DFT results

At the DFT-LDA level, GaAlAsSb in P3m1, trigonal (under biaxial strain of +1% in the (0001) plane) shows a volume per atom of 25.3 Å3/atom.
According to DFT (PBE), BAl3P2As2 in Pmm2 has a volume per atom of 19.7 Å3/atom.
According to DFT (PBEsol), the cesium lanthanum sulfide CsLaS2 in R-3m, rhombohedral (under biaxial strain of +2% in the (0001) plane) has a volume per atom of 32.3 Å3/atom.
At the MACE-MPA-0 (machine-learned potential) level, Al2SiO5 in Cmcm, orthorhombic shows a volume per atom of 9.5 Å3/atom. Experimentally, Al2SiO5 (P-1) has a volume of 9.17 Å³/atom (diffraction).
At the r2SCAN+rVV10 level, PAsO4 in Pnma, orthorhombic shows a wavenumber of the lowest-lying optical phonon at the Brillouin zone centre (negative if imaginary) of 61.06 cm^-1.
According to MACE-MPA-0 (machine-learned potential), TaSbO5 in Pm, monoclinic (remark: doubtful) has a G_VRH of 78.66 GPa, a Young's modulus E in the Hill approximation of 206.3 GPa, a ν (Hill average) of 0.312, a speed of sound (longitudinal, polycrystalline) of 6.715 km/s, a transverse elastic wave velocity in the polycrystal of 3.512 km/s and a Debye temperature from elastic constants of 482.6 K.
At the DFT (PBE) level, Hf3Zr3Si2O16 in C2, monoclinic (remark: doubtful) shows an effective mass of electrons of 3.99 m_e.
According to DFT (PBEsol), strontium orthovanadate in R-3m, rhombohedral (uniaxial strain ∥ [0001]: +2.4%) has a wavenumber of the lowest-lying optical phonon at the Brillouin zone centre (negative if imaginary) of -73.91 cm^-1, a mean high-frequency relative permittivity of 3.913, a directionally averaged long-wavelength refractive index of 1.978 and a linear birefringence (e-ray index minus o-ray index) of 0.010.